DFT results

We ran PBE+U on BaNi2Nb2O9 (space group No. 36) and found that its V/N is 14 A^3/atom.
As measured, unstrained MgTe (P63mc) has a volume of 33.00 Å³/atom (diffraction). When wurtzite MgTe ((0001) in-plane biaxial strain of -1.2%) is calculated with DFT (LDA), the V/N is 32 A^3/atom.
When ordered GeS1.25Te0.25Se0.5 (space group No. 8) is calculated with DFT-PBEsol, the V/N is 21 A^3/atom.
Experiment gives CrN (Fm-3m) a volume of 8.92 Å³/atom (diffraction). We ran SevenNet-l3i5 (machine-learned potential) on CrN (space group No. 139) and found that its V/N is 9 A^3/atom.
We ran DFT-PBE on HfWS5 (space group No. 107) (under an applied pressure of 2 GPa) and found that its V/N is 34 A^3/atom.
Experiment gives Cd (P63/mmc) at ambient pressure a volume of 21.59 Å³/atom (diffraction). When hcp Cd (space group P63/mmc) (at 8 GPa) is calculated with DFT-PBEsol, the V/N is 19 A^3/atom.
When InTaSe4 (space group P2/m) is calculated with PBE+D3(BJ), the V/N is 24 A^3/atom.
When Al7PAs6 (space group No. 44) ((001) in-plane biaxial strain of +0.5%) is calculated with DFT-PBE, the V/N is 23 A^3/atom.